Computed values

B11 TiAg; PBE0; length of lattice vector a 2.905 angstrom; cell length c 8.179 angstrom [measured: a = 2.903 Å]
L12 PdAu3; GGA-PBEsol; length of lattice vector a 4.027 angstrom
pyrite-type OsSe2; GGA-PBE; length of lattice vector a 6.011 angstrom [measured: a = 5.93 Å (C2 (pyrite type))]
BaSm2ZnO5 in Pnma; revPBE+D3; length of lattice vector a 12.566 angstrom; b 5.816 angstrom; cell length c 7.215 angstrom [measured: a = 12.575, b = 5.804, c = 7.198 Å (diffraction, on the paper's own axes)]